GaSCl (space group Amm2) by r2SCAN+D3(BJ) => effective mass of electrons 0.32 m0
LaBiO4 (space group C2/c), -1% uniaxial strain along [010] by r²SCAN => cell volume per atom 14.8 Å³ per atom
Zr4Co2NiZn (space group R-3m) by r²SCAN => average DOS within approximately ±0.2 eV of the Fermi level 0.969 states/eV per atom, Hill shear modulus 19.13 GPa, Hill Young's modulus EH 54.94 GPa, elastic tensor component C11 182.7 GPa, elastic tensor component C12 124.2 GPa, elastic tensor component C13 129.5 GPa
Al₂B₅N₄As₃ (space group R3m) by rev-vdW-DF2 => calculated band gap 0.00 eV
C₁₀H₄Br₄N₂ (space group Cc), 2 GPa by r2SCAN+D3(BJ) => a 7.627 Å, unit cell dimension b 19.77 Å, cell length c 7.859 Å, calculated density 2.920 g/cm³, mean distance to the closest neighbouring atom 1.345 Å, shortest Br nearest-neighbour distance 1.893 Å [observed: C10H4Br4N2 (Cc): a = 8.111, b = 20.376, c = 8.266 Å (110 K, X-ray diffraction, on the paper's own axes)]
Sc₆O (space group P3̄1m) by MS1 => formation energy from the elements -0.86 eV/atom
NaCaSbCl6 (space group P312) by HSE06 => effective mass of electrons 1.13 m0
TeSe (space group P6₃/mmc) by r2SCAN-L => cell volume per atom 27.0 Å³ per atom
LiTmNiSn (space group F4̄3m) by MS0 => cell volume per atom 16.7 Å³ per atom
Pt₅Cu₃ (space group P4/mmm) by LDA => average DOS within approximately ±0.2 eV of the Fermi level 1.196 states/eV per atom
BaSrHf₂O₆ (space group I4̄2m) by PBEsol (remark: doubtful) => directionally averaged hole effective mass (harmonic mean) 2.263 m0
In₅GaAlN₇ (space group R3m), uniaxial strain ∥ [0001]: -1% by PBEsol+D3 => calculated band gap 0.66 eV
KGaSe₂ (space group I4̄2d), keeping the KInSe₂ lattice by MS2 => effective mass of electrons 0.36 m0
Fe₃Co₄Ga₂ (space group P3̄m1) by r²SCAN => total magnetic moment per atom 1.51 μB/atom
SrTe₃ (space group P4̄2₁m) by GAM (remark: doubtful) => static dielectric constant κ 29.0
KGaOS (space group Pmm2) by LDA => calculated band gap 0.00 eV